DFT (LDA) run on CuSnO2 [P4mm] (remark: doubtful: it relaxed to a cell whose proportions differ from the given one's by over 8%) finished: E_form = -1.00 eV/atom
DFT-r2SCAN run on MgZnO2 [Cm], at 4 GPa finished: cell length a = 11.59 Å, b-axis lattice constant = 3.240 Å, c lattice constant = 5.569 Å, mass density = 4.393 g/cm^3, nearest-neighbor distance averaged over all atoms = 1.947 Å, d_min(Mg–first shell) = 1.940 Å
DFT (LDA) run on hcp Ru [P63/mmc], +2% biaxial strain in the (0001) plane (remark: without LO-TO splitting) finished: highest optical phonon frequency at Γ = 281 1/cm
PBE+D3(BJ) run on HfPtSe₂Te₂ [Pm] finished: density of states within about 0.2 eV of the Fermi energy = 0.246 states/eV per atom
DFT-r2SCAN run on ceria (CeO₂) [Fm3̄m] finished: calculated minimum vertical band gap = 2.219 eV [expt.: smallest direct gap 3.27 eV (cubic fluorite, powder, UV-vis absorption)]
DFT-PBE run on S₄SnZn₃ [P4/mmm] finished: average volume per atom = 18.8 A^3/atom
CHGNet 0.3.0+D3(BJ) (machine-learned potential) run on Al₂BiLaO₆ [R32], biaxially strained by -0.75% in the (0001) plane finished: average volume per atom = 10.8 A^3/atom
PET-OMat-S (machine-learned potential) run on AsGa₃InSb₃ [Cm] finished: E_form = -0.16 eV/atom
DFT-PBE run on AlCrHf [Pm] finished: cell length a = 5.130 Å, b-axis lattice constant = 8.493 Å, c lattice constant = 5.136 Å, lattice parameter β (conventional cell) = 119.6 °
DFT-PBE run on C₃HfTa₂ [C2/m] finished: average volume per atom = 11.6 A^3/atom
MACE-MPA-0 (machine-learned potential) run on ordered Sc₀.₆Ga₀.₄N [Immm] finished: E_form = -1.18 eV/atom
DFT-r2SCAN run on MnFeNi4Pd2 [P-4m2] finished: density of states within about 0.2 eV of the Fermi energy = 0.505 states/eV per atom, spin polarization ratio near the Fermi energy = -45.91 %, highest spin moment of any atom = 3.884 μB
GLLB-SC run on In2NCl, sheet finished: effective mass of electrons = 0.17 m_0
DFT-PBEsol run on AgCl [Pm-3m] finished: direction-averaged optical dielectric constant = 6.263, direction-averaged n(0) = 2.503, birefringence (ne − no) = 0.000 [expt.: AgCl (Fm-3m): electronic permittivity 4 (table mostly at 300 K), refractive index 1.98 (approximate, over main infrared transmission range)]
DFT-r2SCAN run on CsKMgS₂ [P4̄m2] (remark: without LO-TO splitting) finished: highest optical phonon frequency at Γ = 278 1/cm
PET-MAD-S 1.6 (machine-learned potential) run on MoO₉W₂ [Cmmm], strained +2.25% in shear between [001] and [010] finished: strain energy = 1.424 meV per atom, tangential stress = 1.333 GPa